Calculated properties

With HSE06, we obtain for rock-salt YN in Fm-3m a theoretical minimum direct energy gap of 1.54 eV, a theoretical SOC-corrected band gap of 1.06 eV, a density ρ of 5.87 g/cm3 and a decomposition energy (negative if stable) of -306 meV per atom. Experiment gives it a smallest direct gap of 1.45 eV (powder, optical absorption edge), a band gap of 1.5 eV and a density of 5.9 g/cm³.
Calculations on wurtzite indium antimonide with HSE06 yield a theoretical minimum direct energy gap of 0.36 eV. In experiments on InSb (cubic, F-43m), the band gap is 0.18 eV (300 K).
With HSE06, we obtain for Ag2Si2O5 in Ccc2 a theoretical minimum direct energy gap of 3.25 eV and a theoretical SOC-corrected band gap of 2.77 eV.
With HSE06, we obtain for In2Se3 in P21/c a theoretical minimum direct energy gap of 1.66 eV and a theoretical SOC-corrected band gap of 1.48 eV. As measured, In2Se3 (phase not stated) has a smallest direct gap of 1.42 eV (direct). As measured, In2Se3 (α) has a band gap of 1.2 eV.
Calculations on Ca4GeI4 in C2/m with HSE06 yield a theoretical minimum direct energy gap of 1.20 eV.
Calculations on Al3F11 in P21/c with HSE06 yield a theoretical minimum direct energy gap of 6.98 eV.
With HSE06, we obtain for K2Sn2W3O12 in I213 a theoretical minimum direct energy gap of 4.52 eV and a theoretical SOC-corrected band gap of 4.35 eV.
With HSE06, we obtain for Fe2Ti3O9 in C2/c a theoretical minimum direct energy gap of 3.62 eV.
With HSE06, we obtain for MgZnSiO4 in Pnma a theoretical minimum direct energy gap of 5.59 eV, a density ρ of 4.12 g/cm3 and a decomposition energy (negative if stable) of 44 meV per atom.
With HSE06, we obtain for Bi2TiO5 in Cm a theoretical minimum direct energy gap of 3.90 eV and a theoretical SOC-corrected band gap of 3.64 eV.
With HSE06, we obtain for W3TeS5 in Cmc21 a theoretical minimum direct energy gap of 2.08 eV.
Calculations on Sr2BiNiO6 in P21/c with HSE06 yield a theoretical minimum direct energy gap of 1.04 eV.
Calculations on BO in R-3m with HSE06 yield a theoretical minimum direct energy gap of 5.08 eV.
Calculations on Ba3PtZrSe2S4 in Cc with HSE06 yield a theoretical minimum direct energy gap of 2.44 eV.
With HSE06, we obtain for Dy6PtCl10 in P-1 (remark: 4f levels left out) a theoretical minimum direct energy gap of 1.25 eV and a theoretical SOC-corrected band gap of 1.05 eV.
With HSE06, we obtain for KLaCu4O8 in I-4m2 a theoretical minimum direct energy gap of 2.83 eV, a density ρ of 4.53 g/cm3 and a decomposition energy (negative if stable) of 75 meV per atom.
With r2SCAN, we obtain for ScGaO3 in Pnma a theoretical minimum direct energy gap of 5.20 eV.
Calculations on lutetium sulfide in Pnma with HSE06 yield a theoretical minimum direct energy gap of 1.42 eV and a theoretical SOC-corrected band gap of 1.40 eV. In the lab, Lu2S3 (R-3c) shows a band gap of 3.44 eV (295 K, optical absorption edge).
Calculations on chalcopyrite CdSiSb2 with HSE06 yield a theoretical minimum direct energy gap of 0.84 eV.
Calculations on lanthanum fluoride selenide in P63/mmc with HSE06 yield a theoretical minimum direct energy gap of 2.62 eV, a theoretical SOC-corrected band gap of 2.46 eV, a density ρ of 6.21 g/cm3 and a decomposition energy (negative if stable) of -10 meV per atom. When it is measured, the band gap is 2.81 eV (powder, diffuse reflectance).
With HSE06, we obtain for Y2Zr3N6 in C2/m a theoretical minimum direct energy gap of 1.94 eV and a theoretical SOC-corrected band gap of 1.50 eV.
With HSE06, we obtain for NaZn2AlO4 in Pmn21 a theoretical minimum direct energy gap of 4.25 eV.
With r2SCAN, we obtain for YNb3Se6 in P6322 a theoretical minimum direct energy gap of 1.02 eV.
Calculations on MgSc4Al6O16 in P2/c with HSE06 yield a theoretical minimum direct energy gap of 6.06 eV.
Calculations on InSbSe in P3m1 with HSE06 yield a theoretical minimum direct energy gap of 0.37 eV and a theoretical SOC-corrected band gap of 0.26 eV.
Calculations on Si2Se3 in R-3 with HSE06 yield a theoretical minimum direct energy gap of 3.15 eV.
Calculations on Cs2BaSiO4 in Cmce with HSE06 yield a theoretical minimum direct energy gap of 4.99 eV.
With HSE06, we obtain for RaThO3 in Pm-3m a theoretical minimum direct energy gap of 4.37 eV.
Calculations on Al2SiS2 in R-3m with r²SCAN+D4 yield a theoretical minimum direct energy gap of 1.78 eV.
Calculations on LaNdGa2O6 in P21/m with HSE06 (remark: 4f levels left out) yield a theoretical minimum direct energy gap of 5.60 eV.
Calculations on Cu6Sn4Si6P12S in I-43m with HSE06 yield a theoretical minimum direct energy gap of 1.28 eV.
With HSE06, we obtain for Pm2SeO6 in P21/c (remark: 4f levels left out) a theoretical minimum direct energy gap of 5.04 eV and a theoretical SOC-corrected band gap of 4.82 eV.